At the r2SCAN meta-GGA level, FeB-type YCu shows a shear modulus G of 25 GPa and a Young's modulus E of 67 GPa. According to GGA-PBEsol, TiSnSb (Fddd) has a volume of 21.1 Å^3/atom. As measured, it has a volume of 21.56 Å³/atom (diffraction). At the r2SCAN+rVV10 level, NaGaTe₂ (I4/mcm) shows a volume of 28.3 Å^3/atom. At the r2SCAN+rVV10 level, KZrS₂F (P2₁/m) shows a crystal density of 3.12 g/cc, a formation energy with respect to competing phases of -9 meV/atom and a cohesion energy of 5.18 eV/atom. At the r2SCAN+rVV10 level, the (102) surface of HgBeTe2 (I-42d) shows an E_vac − E_VBM of 5.35 eV. According to GW (G₀W₀@HSE06), Cd₄Se₃S (Pmn2₁) has a calculated bandgap of 2.21 eV. At the r2SCAN meta-GGA level, WO3 (P4/nmm) shows a calculated bandgap of 0.93 eV. As measured, WO3 (P21/c) has a band gap of 2.7 eV. At the r2SCAN+rVV10 level, KNa₄Cl₅ (R3̄m) shows a formation enthalpy of -2.17 eV/atom. At the derived from r2SCAN and from the RPA on the volume (on r2SCAN's orbitals) level, BaMg2Sb2 (P-3m1) shows a relative shrinkage in the random-phase approximation (RPA) of 2.6 %. At the GGA-PBEsol level, CuTi₄Se₈ (P3̄m1) shows an incompressibility of 57 GPa. According to r2SCAN+rVV10, GeI₃ (2 1 1) (Pnma) has a γ_surf of 0.13 J/m². According to r2SCAN meta-GGA, MgAs₂ (Pna2₁) has a shear modulus G of 20 GPa and a Young's modulus E of 52 GPa.